Computed values

BiCu₄Pd (F4̄3m), using the PdCu₄Sb cell parameters
functional: SCAN
density of states within about 0.2 eV of the Fermi energy: 0.359 states/eV per atom

Ga₂InBSb₃P (Cm), +2% isotropic strain within the (010) plane
functional: PET-OMat-S (machine-learned potential)
average volume per atom: 26.7 Å3/atom

PtBaTl₂O₄ (I4̄m2)
functional: optB88-vdW
average volume per atom: 17.9 Å3/atom

CaCo2SiSb (I4mm), +1.2% biaxial strain in the (001) plane
functional: optB88-vdW
density of states within about 0.2 eV of the Fermi energy: 0.712 states/eV per atom

Ga₃InP₂As₂ (R3m)
functional: AM05
remark: doubtful: the gap is so narrow that the bands may be crossed or inverted
calculated direct band gap: 0.129 eV

anticotunnite Li₂O, [010] axis strained uniaxially by +0.5%
functional: AM05
average volume per atom: 7.9 Å3/atom
observed: unstrained Li2O (Fm-3m): volume = 8.18 Å³/atom (diffraction)

GaZrSi₂ (I4/mmm)
functional: DFT-r2SCAN
min. optical phonon freq. at Γ (imag. as negative): 75.03 1/cm

Ga₂Al₃P₂Bi₃ (R3m)
functional: DFT (LDA)
remark: doubtful: it includes the strain energy of another functional's geometry
formation energy per atom: -0.05 eV/atom